| formula | symmetry | case | observed | theory | result |
|---|---|---|---|---|---|
| rocksalt yttrium nitride | #225 | - | smallest direct gap 1.45 eV (powder, optical absorption edge) | optB88-vdW | computed smallest direct gap 0.641 eV |
| low quartz (silica) | - | at 4 GPa | SiO2 (P42/mnm) at ambient pressure: optical gap 8.75 eV (single crystal, 290 K, optical absorption threshold) | GGA-PBE | computed smallest direct gap 6.349 eV |
| HfWO5 | I4mm | on the lattice of TiWO5 | - | HSEsol | computed smallest direct gap 3.043 eV |
| ScAu2 | I4/mmm | - | - | PET-OMAD-S (machine-learned potential) | volume 17.8 Å³ per atom |